DFT results

At the MACE-MPA-0+D3(BJ) (machine-learned potential) level, trigonal ordered GaTe<sub>0.25</sub>Se<sub>0.5</sub>S<sub>0.25</sub> [#156] shows a Hill-averaged shear modulus G<sub>H</sub> of 16.87 GPa, an isotropic Young's modulus in the Voigt–Reuss–Hill (VRH) scheme of 42.84 GPa, a c<sub>11</sub> of 70.65 GPa, a c<sub>12</sub> of 20.37 GPa, a c<sub>13</sub> of 13.49 GPa and a c<sub>33</sub> of 48.91 GPa.

At the SevenNet-0 (machine-learned potential) level, monoclinic Rb<sub>4</sub>Pd<sub>3</sub>Ni<sub>3</sub>S<sub>8</sub> [#5] (remark: without LO-TO splitting) shows a highest optical phonon frequency at Γ of 343 1/cm.

At the PBE level, tetragonal LaLuAl<sub>2</sub>O<sub>6</sub> [#121] (+0.75% biaxial strain in the (001) plane) shows a m<sub>e</sub>* of 0.77 m₀.

According to PET-OMat-S (machine-learned potential), FeMnNi [I4mm] (remark: not the ground state) has a formation energy of 0.02 eV/atom.

According to PET-OMat-S (machine-learned potential), tetragonal Al<sub>3</sub>PAs<sub>2</sub> [#119] has a formation energy of -0.52 eV/atom.

According to PBEsol, rock-salt silver monochloride [#225] (remark: without LO-TO splitting) has a highest optical phonon frequency at Γ of 117 1/cm. In the lab, it shows a highest zone-centre phonon of 119 cm⁻¹ (25 K, far-infrared reflection).

According to PBEsol, rhombohedral CrNbCSi [#160] (-1.6% biaxial strain in the (0001) plane) has a cell parameter a of 2.922 Å, a lattice parameter c of 19.42 Å, a density ρ of 6.418 g/cc, an average nearest-neighbour interatomic distance of 2.155 Å, a minimum first-shell distance around C of 1.932 Å and a maximum distance from C to its first-shell neighbors of 2.163 Å.

At the HSE06 level, a sheet of zinc selenogallate (ZnGa<sub>2</sub>Se<sub>4</sub>) shows an IP of 5.30 eV.

At the PBEsol level, a sheet of ordered GeSTe<sub>0.75</sub>Se<sub>0.25</sub> shows a DOS within ~0.2 eV of E<sub>F</sub> of 0.440 states/eV per atom.

At the PBEsol level, tetragonal NiAl<sub>7</sub> [#139] (+2.4% biaxial strain in the (001) plane) shows an ε<sub>⊥</sub> (normal to the (001) plane) of -1.090 %.

According to MACE-MPA-0 (machine-learned potential), trigonal ordered Cd<sub>0.5</sub>Zn<sub>0.5</sub>S<sub>0.75</sub>Se<sub>0.25</sub> [#156] (+1.5% biaxial strain in the (0001) plane) (remark: without LO-TO splitting) has a highest optical phonon frequency at Γ of 299 1/cm.

At the PBE+D3(BJ) level, monoclinic hafnium trisulphide (HfS<sub>3</sub>) [#11] shows a cell parameter a of 5.045 Å, a lattice parameter b of 3.573 Å, a lattice parameter c of 8.876 Å, a density ρ of 5.747 g/cc, an average nearest-neighbour interatomic distance of 2.333 Å and a conventional unit-cell parameter β of 97.14 degrees. Experiment gives HfS3 (P21/m) a = 5.114, b = 3.608, c = 8.974 Å (monoclinic ZrSe3-type, powder XRD, on the paper's own axes) and a density of 5.7 g/cm³.